Calculated properties

tetragonal CaTi2Ir2 [I4/mmm], 5 GPa
functional: r²SCAN+SOC
V/N: 19 A^3/atom

Ca2CoNiIn4 [Amm2]
functional: MACE-MPA-0 (machine-learned potential)
V/N: 22 A^3/atom

Au3AgBi2 [I4/mmm]
functional: optB88-vdW
V/N: 25 A^3/atom

hexagonal chromium(II) selenide [P63/mmc]
functional: OFR2
remark: not the ground state
V/N: 18 A^3/atom
observed: volume = 17.69 Å³/atom (diffraction)

tetragonal MgGa2SiN4 [I-42m]
functional: r²SCAN+D3(BJ)
V/N: 11 A^3/atom

NiSnF6 [R-3], at 5 GPa
functional: r2SCAN
V/N: 12 A^3/atom
observed: NiSnF6 (R-3) at ambient pressure: volume = 13.18 Å³/atom (diffraction)

tetragonal CsKNa2Te2 [P4mm]
functional: r2SCAN
V/N: 38 A^3/atom

Cu2Al [Cmmm]
functional: SG4
V/N: 12 A^3/atom

monoclinic Cs4Pt2S2TeSe [Cm]
functional: r2SCAN
V/N: 32 A^3/atom

orthorhombic CsKPdI4 [Pmmm]
functional: SevenNet-l3i5 (machine-learned potential)
V/N: 49 A^3/atom

tetragonal TiAuIn2 [P4/mmm]
functional: PET-MAD-S 1.6 (machine-learned potential)
V/N: 19 A^3/atom

W2Ru2CN [Pm]
functional: PET-OMat-S (machine-learned potential)
V/N: 12 A^3/atom

monoclinic CdZn3Se3Te [Cm]
functional: HSE06
V/N: 26 A^3/atom

Al7As2Sb5 [R3m]
functional: HISS+SOC
V/N: 27 A^3/atom

half-Heusler LuNiSb, 12 GPa
functional: optB86b-vdW
V/N: 18 A^3/atom
observed: LuNiSb (F-43m) at ambient pressure: volume = 20.04 Å³/atom (diffraction)

CsYIn2Br6 [R3]
functional: HISS
V/N: 42 A^3/atom